{"compound": "tetragonal intermetallic RhPt2Cu", "space_group": "P4/mmm, no. 123", "method": "r²SCAN", "net magnetic moment μ [μB per atom]": 0.46}
{"compound": "monoclinic calcium aluminum germanide Ca2AlGe2", "space_group": "C2/m, no. 12", "method": "r²SCAN", "elastic modulus c44 [GPa]": 26.5, "elastic modulus c55 [GPa]": 41.7, "elastic modulus c66 [GPa]": 25.1, "elastic modulus c15 [GPa]": -0.7, "elastic modulus c25 [GPa]": 3.1, "elastic modulus c35 [GPa]": -5.8}
{"compound": "monoclinic ErLiO2", "method": "r²SCAN", "effective hole mass 3° away from the [101] direction [m0]": 1.0, "hole effective mass along the b axis [m0]": 1.1, "effective hole mass 2° away from the [10−1] direction [m0]": 25}
{"compound": "triclinic magnesium manganese vanadium oxide Mg2MnVO6", "space_group": "P1, no. 1", "method": "r2SCAN+U", "absolute value of the nuclear quadrupole coupling constant of vanadium [MHz]": 8.29, "maximum vanadium nuclear quadrupole resonance (NQR) frequency [MHz]": 1.77}
{"compound": "BaCrSbO6", "space_group": "P312", "method": "r2SCAN+U", "average Bader volume per Ba atom [Å^3]": 25.6, "average Bader volume per Cr atom [Å^3]": 6.4, "average Bader volume per Sb atom [Å^3]": 9.2, "average Bader volume per O atom [Å^3]": 15.2}
{"compound": "hexagonal palladium zinc antimonide Pd6ZnSb2", "space_group": "P-62m, no. 189", "method": "r²SCAN", "real part of the dielectric function at 633 nm": -0.16, "ε″(633 nm)": 22}
{"compound": "tetragonal intermetallic Nb2RuIr", "space_group": "P4/mmm, no. 123", "method": "r²SCAN", "average volume per atom [Å³/atom]": 15.8}
{"compound": "Mg2P2Se6", "space_group": "R-3", "experimental value": "volume = 23.91 Å³/atom (diffraction)", "method": "r2SCAN+rVV10", "average volume per atom [Å³/atom]": 23.9}
{"compound": "tetragonal Br2ClRbSn", "space_group": "I4/mcm, no. 140", "method": "r2SCAN+rVV10", "average Bader volume per Rb atom [Å^3]": 32.3, "average Bader volume per Sn atom [Å^3]": 22.0, "average Bader volume per Br atom [Å^3]": 41.5, "average Bader volume per Cl atom [Å^3]": 37.7}
{"compound": "UCu4Au", "space_group": "F-43m", "method": "r²SCAN", "average net Bader charge per U atom [e]": 1.52, "average net Bader charge per Cu atom [e]": -0.17, "average net Bader charge per Au atom [e]": -0.85}
{"compound": "orthorhombic intermetallic LaAg", "space_group": "Pnma, no. 62", "method": "r²SCAN", "average Bader volume per La atom [Å^3]": 27.0, "average Bader volume per Ag atom [Å^3]": 30.4}
{"compound": "ScPdZn2", "space_group": "Fm-3m", "method": "r²SCAN", "ħω_p (intraband, unscreened) [eV]": 5.30, "lowest plasmon energy ħω_pl [eV]": 12.76, "plasmonic FOM (−Re ε/Im ε) at 633 nm": 0.56, "solar absorptivity of the opaque material [%]": 43, "light transmittance τ_v of a 10 nm layer [%]": 41, "mean imaginary part of the interband dielectric function from 800 to 2500 nm": 18}
{"compound": "Mg2Rh2IrZn5", "space_group": "P4/mbm", "method": "r²SCAN", "average Bader volume per Mg atom [Å^3]": 6.0, "average Bader volume per Rh atom [Å^3]": 21.8, "average Bader volume per Ir atom [Å^3]": 23.2, "average Bader volume per Zn atom [Å^3]": 14.5}
{"compound": "tetragonal iron indium selenide FeIn2Se4", "space_group": "I-42m, no. 121", "method": "r2SCAN+rVV10", "B/G ratio": 2.00, "speed of sound (longitudinal) [km/s]": 3.37, "transverse wave speed c_T [km/s]": 1.85, "average sound velocity [km/s]": 2.06, "θ_Debye [K]": 204, "minimum lattice contribution to the thermal conductivity [W/(m·K)]": 0.43}
{"compound": "cubic palladium thallium hydride Pd3TlH", "space_group": "Pm-3m, no. 221", "method": "r²SCAN", "interband contribution to ε_2 at 3 eV": 11, "interband contribution to ε_2 at 5 eV": 5.6}
{"compound": "half-Heusler TiCoAs", "space_group": "F-43m", "method": "r²SCAN", "elastic modulus c11 [GPa]": 306, "elastic modulus c12 [GPa]": 113, "elastic modulus c44 [GPa]": 103}